Crystal & Symmetry & Case & Functional & Volume [Å³/atom] & expt. \\
\hline
β-acetonitrile (C2H3N) & Cmc21 & - & SevenNet-0+D3(BJ) (machine-learned potential) & 9.2 & volume = 10.74 Å³/atom (206 K, diffraction) \\
monoclinic ordered Hf0.4Zr0.6Se0.8Te1.2 & Cm & -1.5% [100] uniaxial strain & rev-vdW-DF2 & 27.9 & - \\
tetragonal Co2Pt3Ni2 & I4mm & -1.2% [110] uniaxial strain & r2SCAN & 12.8 & - \\
orthorhombic Zr2TiCo3Cu6 & Fmmm & biaxially strained by -1.6% in the (001) plane & HSE06 & 12.9 & - \\
triclinic C3Se8 & P-1 & external pressure of 1 GPa & r2SCAN+D3(BJ) & 22.4 & - \\
tetragonal ScAg2O4 & I4_1/a & - & r2SCAN & 11.6 & - \\
TiNb2Ru4Al & R-3m & - & SevenNet-0 (machine-learned potential) & 15.2 & - \\
orthorhombic ordered GdNi4Si0.5Ge0.5 & Immm & - & PET-OMat-S (machine-learned potential) & 14.0 & - \\